Simulation summary

[LDA] Ge3TiO8 (C2/m), on the lattice of Ge3SiO8: theoretical bandgap energy = 1.9 eV
[LDA] Sc2YAlO6 (R3): average volume per atom = 11 Å3/atom
[LDA+U] HfSi2GeO8 (P2/m): directionally averaged hole effective mass (harmonic mean) = 1.507 m_e
[RPBE] HfS2, 2D form, +1% uniaxial strain along a shortest lattice vector: strain energy per atom = 0.667 meV atom⁻¹, uniaxial stress (tension positive) = 0.732 N/m
[GGA-PBE] Sr2MnCrO6 (P4/mmm): E_form = -2.3 eV atom⁻¹
[GGA-PBE] GeBiSbTe4, sheet, -2% biaxial strain in its plane (remark: doubtful): electron affinity = 4.0 eV
[CHGNet 0.3.0+D3(BJ) (machine-learned potential)] rhombohedral perovskite LaAlO3, +1% biaxial strain in the (11-20) plane: average volume per atom = 11 Å3/atom; vs measured: unstrained LaAlO3 (R-3c): volume 11.05 Å³/atom (diffraction)
[GGA-PBEsol] BaSrPd4P4 (C2/m) (remark: doubtful: it includes the strain energy of another functional's geometry): E_form = -0.9 eV atom⁻¹
[GW (G0W0 from PBE)] rock-salt CsI, +3% biaxial strain in the (001) plane: theoretical smallest direct gap = 5.838 eV; vs measured: unstrained CsI (Pm-3m): optical gap 5.88 eV (9 K, three-photon spectroscopy)
[GGA-PBE] MnFeO2 (I41/amd): cell length a = 4.331 Å, unit cell dimension c = 8.937 Å, ρ = 5.658 g cm⁻³, average nearest-neighbor distance = 2.166 Å
[LDA] SnC6 (P6/mmm): theoretical bandgap energy = 0.0 eV
[GGA-PBE] ordered Ga0.6Al0.4P (R3m): E_form = -0.5 eV atom⁻¹
[GGA-PBEsol] ScPb2TaO6 (Pmm2), -2% biaxial strain in the (001) plane (remark: doubtful): directionally averaged hole effective mass (harmonic mean) = 0.535 m_e
[GGA-PBEsol] IrRhPt6 (P-6m2): mean density of states in a window of roughly ±0.2 eV centred on EF = 1.824 states/eV per atom
[HSE06@PBE] double perovskite LiLa2RuO6, +1.5% biaxial strain in the (100) plane (remark: not the ground state): net magnetic moment μ = 0.3 μB per atom
[HSE] 4H-SiC, +2% uniaxial strain along [0001]: theoretical smallest direct gap = 4.346 eV; vs measured: unstrained SiC (3C, F-43m): smallest direct gap 6.0 eV (298 K)